1. tellurium-I: PET-OMat-S (machine-learned potential) (remark: doubtful: it relaxed to a cell whose proportions differ from the given one's by over 8%) bulk modulus B 24 GPa; vs experiment: bulk modulus = 23 GPa (298 K)
2. intermetallic Zr₂Rh₄AlBi (R3̄m, #166): r2SCAN D$_{calc}$ 10.08 g cm⁻³, mean nearest-neighbor separation 2.643 angstrom, a 4.484 angstrom, unit-cell parameter c 23.55 angstrom, average distance from the Bi site to its 14 nearest neighbors 3.128 angstrom
3. CaCr$_2$GeO$_6$ (Cc, monoclinic): r2SCAN max. atomic spin moment m$_s$ 2.910 μB
4. Sc$_4$GeO$_8$ (C2/m, monoclinic): LDA (remark: doubtful) harmonic mean of the directional hole effective masses 6.482 m₀
5. indium monosulfide (InS) (Pnnm, orthorhombic): PET-OMAD-S (machine-learned potential) (remark: doubtful: it relaxed to a cell whose proportions differ from the given one's by over 8%) mean atomic volume 23.1 Å3/atom; vs experiment: volume = 23.29 Å³/atom (diffraction)
6. Ti2VC2Si (P63mc): PET-MAD-S 1.6 (machine-learned potential) isotropic shear modulus μ (Hill approximation) 125.0 GPa, aggregate Young's modulus Y (VRH) 305.6 GPa, C$_{11}$ 319.6 GPa, C$_{12}$ 100.9 GPa, C$_{13}$ 123.1 GPa, C$_{33}$ 318.4 GPa
7. Ba$_3$Sc$_2$O$_5$F$_2$ (I4/mmm, tetragonal): SevenNet-0 (machine-learned potential) formation energy per atom -3.38 eV atom⁻¹
8. BaSr$_2$Zr$_3$O$_9$ (P4/mmm, tetragonal): SevenNet-l3i5 (machine-learned potential) lowest ω$_{opt}$(Γ) (< 0 if imaginary) -71.21 cm-1